Task: estimate the PET-OMAD-S (machine-learned potential) result for CdZn2SeTe2 in I-4m2.
Answer: volume 27.9 Å³ per atom

Q: What does DFT (PBEsol) give for ordered InSb0.75P0.25 in Cm (+2% [001] uniaxial strain)?
A: The volume is 32.4 Å³ per atom.

Q: What does hybrid DFT (HSE06) give for intermetallic MgTaIrZn in F-43m?
A: The volume is 15.5 Å³ per atom.

Q: What does HISS give for intermetallic Sr4Pt in P2/m?
A: The volume is 47.3 Å³ per atom.

Q: What does DFT (r2SCAN) give for intermetallic Mg4PdIn in I422?
A: The volume is 20.9 Å³ per atom.

Task: estimate the N12 result for Pb3S4Se2Sn3 in P3m1.
Answer: volume 26.1 Å³ per atom

Task: estimate the DFT (LDA) result for intermetallic CaAg2In in Fm-3m (under an applied pressure of 1.5 GPa).
Answer: volume 19.5 Å³ per atom

Q: What does DFT (PBEsol) give for GeHfO3 in R3m?
A: The volume is 13.8 Å³ per atom.

In experiments on unstrained HgS (P3221), the volume is 23.55 Å³/atom (diffraction).
Q: What does PET-MAD-S 1.6+D3(BJ) (machine-learned potential) give for cinnabar (HgS) in P3221 (+1.6% biaxial strain in the (11-20) plane)?
A: The volume is 24.4 Å³ per atom.

Task: estimate the PET-OMat-S (machine-learned potential) result for intermetallic MgSc2Pd3 in P4/mmm.
Answer: volume 17.6 Å³ per atom

Q: What does optB88-vdW give for Ca3ZnO4 (calcium zinc oxide) in Cmmm?
A: The volume is 12.9 Å³ per atom.

Task: estimate the hybrid DFT (HSE06) result for NbVO5 (niobium vanadium oxide) in P4/nmm.
Answer: volume 13.5 Å³ per atom

Q: What does hybrid DFT (HSE06) give for Ti3InB (titanium indium boride) in Pm-3m?
A: The volume is 15.9 Å³ per atom.

Task: estimate the DFT (LDA) result for Al3As2BSb2 in Amm2.
Answer: volume 22.7 Å³ per atom

Task: estimate the DFT (r2SCAN) result for kesterite Cu2GeTe4Zn (-1% [100] uniaxial strain).
Answer: volume 27.1 Å³ per atom

Q: What does hybrid DFT (HSE06) give for CaRu2GeAs in I4mm?
A: The volume is 17.8 Å³ per atom.

Q: What does PET-OMAD-S (machine-learned potential) give for CsCuC2 in P42/mmc (+1.5% uniaxial strain along [110])?
A: The volume is 27.2 Å³ per atom.

Task: estimate the HISS result for BaPdTe (barium palladium telluride) in I41md.
Answer: volume 29.5 Å³ per atom

Q: What does DFT (LDA) give for GeSi4Sn in I-4m2 (-1.5% (001) biaxial strain)?
A: The volume is 21.7 Å³ per atom.

Q: What does DFT (PBEsol) give for ordered Ga0.25Al0.75Sb in Pmm2?
A: The volume is 29.0 Å³ per atom.

Q: What does DFT (LDA) give for Cd3HgSe2Te2 in Cmm2?
A: The volume is 29.9 Å³ per atom.

Q: What does DFT (r2SCAN) give for intermetallic Pt2Ni2Cu3Ru in Fmmm?
A: The volume is 12.5 Å³ per atom.

Q: What does r2SCAN+SOC give for intermetallic BaCdGa in P63/mmc?
A: The volume is 30.7 Å³ per atom.

Task: estimate the DFT (r2SCAN) result for Rb4ZnSb2 in R-3m.
Answer: volume 47.7 Å³ per atom